Simulation summary

compound & symmetry & case & method & remark & highest Γ-point phonon frequency [cm-1] & experiment \\
\hline
β-TeO$_{3}$ & - & +3.38% shear strain between [0001] and [11-20] & r²SCAN & without LO-TO splitting & 849 & - \\
SnInLa$_{4}$Ge$_{4}$ & P4/m, #83 & - & SevenNet-0 (machine-learned potential) & without LO-TO splitting & 182 & - \\
B32 TlNa & - & - & GGA-PBE & without LO-TO splitting & 141 & - \\
stumpflite (PtSb) & - & +2% biaxial strain in the (11-20) plane & GGA-PBE & without LO-TO splitting & 156 & - \\
EuGe2-type CaSi2 & P-3m1 & -0.75% biaxial strain in the (11-20) plane & MACE-MPA-0 (machine-learned potential) & without LO-TO splitting & 396 & unstrained CaSi2 (layered Zintl phase, R-3m): highest zone-centre phonon = 415 cm⁻¹ (powder, Raman spectroscopy) \\
ZnPdMg$_{2}$ & P4/mmm, #123 & +1% uniaxial strain along [001] & revPBE & without LO-TO splitting & 264 & - \\
PtSeTe & P3m1, #156 & at 0.5 GPa & r2SCAN+rVV10 & without LO-TO splitting & 194 & - \\
cryolite-type LuNa$_{3}$F$_{6}$ & - & - & PET-MAD-S 1.6 (machine-learned potential) & without LO-TO splitting & 487 & - \\
HfZrO4 & P-4m2 & +3.6% shear strain between [001] and [110] & GGA-PBEsol & without LO-TO splitting & 657 & - \\
Ba2SnPbO6 & Fm-3m & -2% biaxial strain in the (001) plane & GGA-PBE & without LO-TO splitting & 710 & - \\
B2 CdSc & - & - & PET-OMat-S (machine-learned potential) & without LO-TO splitting & 166 & - \\
KSbSe$_{2}$ & P2/c, #13 & -4.5% biaxial strain in the (100) plane & GGA-PBE & without LO-TO splitting & 214 & - \\